Calculated properties

Formula, Symmetry, System, Theory, Remark, Result, measured
BiSbSe2Te, R3m, -, PBE0@PBE, -, "calculated direct gap Eg,dir 1.156 eV", "BiSbSe2Te (tetradymite solid solution, R-3m): band gap 0.3 eV (77 K, scanning tunneling spectroscopy)"
TiBrCl(100) surface, P4/nmm, 9.2 Å thick layer, PBEsol, doubtful: it includes the strain energy of another functional's geometry, surface energy 0.2 J/m^2, -
ordered Ta0.375Nb0.625N, P3m1, -, PBEsol, -, unit cell dimension a 2.931 Å; c-axis lattice parameter 22.91 Å, -
ordered In0.5Al0.5N(11-20) surface, P3m1, 6.6 Å thick layer, PBE, -, electron affinity 4.1 eV, -
ZrTi2(11-20) surface, P-6m2, 7.0 Å thick layer, LDA, -, work function 4.4 eV, -
Sn3PbO4, -, "neutral Sn vacancy (site 1 of 2) in a sheet, 32-atom cell", PBEsol, -, thickness d from the bottommost to the topmost atom 2.843 Å; average outward breathing displacement of the defect's nearest neighbours 0.344 Å; displacement d_max of the most displaced host atom 0.365 Å, -
TaMoN2, P-6, "substitutional Nb on the Ta site (6-fold site), 16.7% Nb substitution", r2SCAN, -, unit cell dimension a 5.170 Å; c-axis lattice parameter 5.760 Å; average distance from the dopant site to its 6 nearest neighbors 2.167 Å; relative change in volume per atom 0.044 %, -
NbMoO4, -, 2D sheet, PBE, doubtful: it includes the strain energy of another functional's geometry, ΔE_mix vs. isostructural 2D MoO2 and 2D NbO2 -2.652 meV per atom, -
As2S3, P-1, "2D sheet, 1-layer slab", PBEsol+D3(BJ), -, electron affinity 3.2 eV, -
SrAl2Si2, -, "(11-20)-oriented film, ~8 Å thick, indexed on the ordered crystal's axes", PBEsol, -, valence band maximum below the vacuum level 3.7 eV, -
ordered K0.5Li0.5NbO3, P1, -, PBE+U, -, calculated largest energy gap near the Fermi level 3.938 eV; calculated energy separation between the highest filled and lowest empty states 3.938 eV, -
Re, P63/mmc, "(0001) surface, 6.7 Å film", WC, -, work function 5.1 eV, "Re (hcp, P63/mmc): work function 5.5 eV ((0001) face, highest reported value)"